Q: What does DFT-PBEsol give for La2SbTe3 (P4/nmm)?
A: The formation enthalpy is -1.36 eV/atom.

Q: What does MACE-MPA-0 (machine-learned potential) give for the point defect Ag_Ni in intermetallic Fe2Co3Pt2Ni (No. 5) (substituted fraction x = 1/4)?
A: The substitutional energy is 1.18 eV.

Q: What does DFT-HSE06 give for the point defect Se_Br (next to 2 Tl) in cesium thallium bromide Cs2Tl3Br5 (No. 12) (substituted fraction x = 1/15)?
A: The calculated maximum bandgap in the neighbourhood of the Fermi energy is 1.898 eV, the calculated highest occupied to lowest unoccupied eigenvalue gap is 1.147 eV, the cell spin magnetic moment is 1 μ_B and the largest local magnetic moment (spin contribution) is 0.446 μ_B.

Q: What does DFT-PBEsol give for NpOSe (No. 129)?
A: The a-axis length is 3.812 Å, the unit cell dimension c is 6.876 Å, the mass density is 11.04 g cm⁻³, the nearest-neighbor distance averaged over all atoms is 2.519 Å and the Np–neighbour distance averaged over the 4 closest atoms is 2.282 Å.
As measured, it has a = 3.873, c = 6.924 Å (100 K, diffraction).

Q: What does HSEsol give for the point defect Mn_Sb in Sc3Sb2Te (No. 12) (substituted fraction x = 1/10)?
A: The density of states within about 0.4 eV of the Fermi energy is 0.210 states/eV per atom.

Task: estimate the DFT-r2SCAN result for the point defect Mo_Nb in chromium titanium niobium nitride CrTi2NbN4 (No. 10) (substituted fraction x = 1/4).
Answer: substitutional energy 1.43 eV

Task: estimate the DFT-HSE06 result for GaZnPdIr2FeTi2 (No. 24).
Answer: calculated band gap 0.00 eV

Q: What does TASK give for intermetallic Co3GaAl2(110) (No. 123) (4.0 Å thick film) (remark: doubtful)?
A: The net magnetization is 0.70 μ_B/atom.

Task: estimate the r2SCAN+rVV10 result for the (11-20) surface of AgCrTe2 (R-3m) (7.9 Å film).
Answer: net magnetization 0.75 μ_B/atom

Task: estimate the DFT-HSE06 result for Nb4SbSe8(001) (No. 216) (5.3 Å thick film).
Answer: density of states within about 0.2 eV of the Fermi energy 0.377 states/eV per atom

Q: What does DFT-r2SCAN give for the (010) surface of Sr2GeNAs (P21/m) (3.9 Å film)?
A: The surface energy σ is 0.48 J/m^2.

Task: estimate the DFT-PBEsol result for Ti substituting for Mo in TaMoAs2 (P-3m1) (1 in 9).
Answer: substitutional energy -1.71 eV

Task: estimate the OFR2 result for the point defect In_i[0] in AlIn5As5Sb (No. 156) (relative to the pure elements, supercell of 36 atoms) (remark: doubtful: it includes the strain energy of another functional's geometry).
Answer: energy of formation 2.04 eV

Task: estimate the DFT (LDA) result for intermetallic Y3RhPd2Sn3 (No. 189).
Answer: density of states within about 0.2 eV of the Fermi energy 0.462 states/eV per atom

Q: What does DFT-PBEsol give for the manganese iron cobalt boride Mn2FeCo5B4 (No. 8)?
A: The a-axis length is 7.057 Å, the lattice parameter b is 4.143 Å and the unit cell dimension c is 7.009 Å.

Task: estimate the DFT-PBEsol result for La2Os4GaCu3C2 (I4mm).
Answer: bulk modulus B_0 193 GPa

Q: What does DFT-PBEsol give for Pt substituting for Au in NiAu2In (P4/mmm) (1 in 16)?
A: The density of states within about 0.4 eV of the Fermi energy is 0.460 states/eV per atom.

Q: What does DFT-r2SCAN give for the (100) surface of CoGa2 (I4/mmm) (5.9 Å film)?
A: The surface energy σ is 1.40 J/m^2.

Q: What does DFT-r2SCAN give for the point defect V_As[0] (site 6 of 8) in indium aluminum arsenide In3AlAs4 (No. 160) (supercell of 48 atoms)?
A: The mean outward relaxation of the nearest neighbours around the defect is -0.355 Å and the largest host-atom relaxation distance is 0.375 Å.

Task: estimate the r2SCAN+SOC result for Pd6Au5In (Immm).
Answer: density of states within about 0.4 eV of the Fermi energy 0.430 states/eV per atom

Task: estimate the OFR2 result for a (001) film of intermetallic Ni2AuCu8 (ca. 11 Å thick, in the ordered crystal's own setting, outermost Cu sites occupied by Pt).
Answer: WF 4.86 eV

Task: estimate the DFT-r2SCAN result for the point defect Nb_Zr in zirconium indium carbide Zr3InC (No. 221) (4.17% Nb substitution).
Answer: a-axis length 4.558 Å, mean distance between the dopant and its 2 nearest neighbours 2.244 Å and ΔV_atom/V_atom -0.629 %

Task: estimate the r2SCAN+SOC result for a neutral Al vacancy (next to 6 Al and 6 Cu) in Ag2Cu2Al3 (R3m) (28-atom cell, from the pure elements) (remark: doubtful: it includes the strain energy of another functional's geometry).
Answer: energy of formation 1.57 eV

Task: estimate the DFT-PBEsol result for the (11-20) facet of yttrium copper arsenide YCu2As2 (No. 164) (6.0 Å thick film).
Answer: density of states within about 0.2 eV of the Fermi energy 0.659 states/eV per atom